Simulation summary

ZnGd2BaO5 (space group Pnma) | r2SCAN0 | cell volume per atom: 14.2 Å³ per atom [expt.: volume 14.36 Å³/atom (diffraction)]
tetragonal cerium dicarbide | r2SCAN+D4 | cell volume per atom: 15.3 Å³ per atom [expt.: volume 16.21 Å³/atom (diffraction)]
C15 LaPt2 (space group Fd-3m) | optB86b-vdW | cell volume per atom: 19.8 Å³ per atom [expt.: volume 19.63 Å³/atom (diffraction)]
KF (space group Fm-3m) | r2SCAN+D3 | cell volume per atom: 18.4 Å³ per atom [expt.: volume 19.11 Å³/atom (diffraction)]
alpha-alane (aluminium hydride) | r2SCAN+rVV10 | cell volume per atom: 8.2 Å³ per atom [expt.: AlH3 (Pnnm): volume 9.52 Å³/atom (293 K, diffraction)]
Ca12Al14O33 (dodecacalcium hepta-aluminate) (space group I-4) | B3LYP | cell volume per atom: 14.8 Å³ per atom
Pt3Er (space group Pm-3m) | r2SCANh | cell volume per atom: 16.7 Å³ per atom [expt.: volume 16.63 Å³/atom (diffraction)]
HgCr2S4 (space group Fd-3m) | B3LYP | cell volume per atom: 20.4 Å³ per atom
MgIn2S4 (magnesium thioindate) (space group Imma) | PBEsol, at 300 K with vibrations, on the crystal relaxed again in that | cell volume per atom: 22.2 Å³ per atom [expt.: MgIn2S4 (Fd-3m): volume 21.80 Å³/atom (diffraction)]
LiN3 (lithium azide) (space group C2/m) | BLYP | cell volume per atom: 11.8 Å³ per atom
Zr5Ge3 (space group P6_3/mcm) | vdW-DF-cx | cell volume per atom: 19.4 Å³ per atom
orthorhombic silver(I) chromate | BEEF-vdW | cell volume per atom: 15.2 Å³ per atom [expt.: volume 13.99 Å³/atom (diffraction)]